First-principles data

compound & symmetry & method & theoretical E_gap [eV] & experiment \\
\hline
LaSeF & P63/mmc & hybrid DFT (HSE06) & 2.63 & band gap 2.81 eV (powder, diffuse reflectance) \\
TlSbO₃ & R-3 & hybrid DFT (HSE06) & 3.81 & - \\
Li₄PtH₆ & C2/m & DFT (r2SCAN) & 0.34 & - \\
CsRbBr5Cl & R3m & r²SCAN+rVV10 & 2.25 & - \\
K₂SnH₂S₃ & P1 & r²SCAN+rVV10 & 2.40 & - \\
Ba2RhO4 & I4/mmm & DFT (r2SCAN) & 0.00 & - \\
Na₂CaCdSb₂ & Pmc2₁ & DFT (r2SCAN) & 0.57 & - \\
CsAsO₂ (caesium metaarsenite) & P2₁2₁2₁ & r²SCAN+rVV10 & 3.73 & - \\
Bi2MgHfO6 & P21/c & DFT (r2SCAN) & 3.44 & - \\
BaRhBi₃ & I4mm & DFT (PBE) & 0.00 & - \\
PdAsS & Pnma & DFT (r2SCAN) & 0.00 & - \\
YAlSiS & P3m1 & GW (G0W0 from r²SCAN) & 0.94 & - \\
K₃Nb₂Cl₁₅ & C2 & hybrid DFT (HSE06) & 2.95 & - \\
HgIn₂Se₄ (mercury indium selenide) & I-42m & hybrid DFT (HSE06) & 1.37 & HgIn2Se4 (I-4): band gap 1.45 eV \\
Li₃AlF₆ (lithium aluminum hexafluoride) & R3 & hybrid DFT (HSE06) & 10.94 & - \\
CaAcN3 & Cm & DFT (PBEsol) & 0.00 & - \\